Simulation summary

- Ti2CoIr2CuGa2 (P-4m2): DFT (PBEsol) (remark: without LO-TO splitting) highest Γ-point phonon frequency 298 cm-1
- NbAsP (C2/m), +2.4% shear deformation between [001] and [010]: SevenNet-0 (machine-learned potential) lowest optical phonon frequency at Γ (imaginary shown as negative) 88.05 cm-1
- HfVO4 (I41md): OFR2 calculated bandgap 0.00 eV
- Sc2Mn2NiRh3 (Fmmm): r2SCAN meta-GGA mass density 7.884 g/cm^3, mean nearest-neighbour distance 2.676 Å, unit-cell parameter a 6.393 Å, unit-cell edge length b 8.583 Å, c 8.708 Å, mean interatomic distance between rhodium and its 8 nearest neighbouring atoms 2.688 Å
- RbScSnBr6 (P312): r2SCAN meta-GGA atomic volume 38.5 Å3/atom
- D019 Mg3Y: SCAN+rVV10 density of electronic states g(E) within roughly 0.2 eV on either side of the Fermi level 0.778 states/eV per atom
- β-Lu2Si2O7, pressurized to 16 GPa: r2SCAN meta-GGA unit-cell parameter a 6.666 Å, unit-cell edge length b 8.307 Å, c 4.597 Å, mass density 6.870 g/cm^3, mean nearest-neighbour distance 1.697 Å, min. O–1NN distance 1.589 Å [expt.: Lu2Si2O7 (C2/m): a = 6.762, b = 8.835, c = 4.711 Å (293 K, X-ray diffraction, on the paper's own axes); Lu2Si2O7 (thortveitite type, monoclinic, C2/m) at ambient pressure: density = 6.23 g/cm³]
- HfTi4S10 (C2/m): HSE06 hybrid DFT calculated bandgap 0.82 eV
- GaGeTe (C2/m), uniaxial [100] strain of +0.75%: PBE0-1/3 calculated bandgap 1.72 eV
- ZnSnTeO6 (P312): MACE-MPA-0 (machine-learned potential) stiffness matrix element C44 28.82 GPa, ν_H 0.333, polycrystalline longitudinal elastic wave velocity v_l 5.310 km s⁻¹, speed of sound (shear waves, polycrystal) 2.660 km s⁻¹, elastic Debye temperature θ_D 384.6 K
- BaB2SiSe6 (P1): DFT (PBEsol) atomic volume 21.9 Å3/atom
- CdSiBr6 (R-3): DFT (PBEsol) lowest optical phonon frequency at Γ (imaginary shown as negative) 47.57 cm-1
- hcp Cd (P63/mmc), -1.5% uniaxial strain along [11-20]: DFT-LDA (remark: doubtful) average Fermi velocity 12.54 10⁵ m/s, total energy per atom referenced to zero strain 1.071 meV atom⁻¹
- rhombohedral InSe, +2.25% shear deformation between [1-100] and [11-20]: vdW-DF2 total energy per atom referenced to zero strain 0.938 meV atom⁻¹, shear stress σ_s 0.392 GPa
- BaAl2GaSi (I4mm): r²SCAN+SOC density of electronic states g(E) within roughly 0.2 eV on either side of the Fermi level 0.422 states/eV per atom
- CuAgMnSnSe4 (I-4): PET-OMat-S (machine-learned potential) incompressibility 50 GPa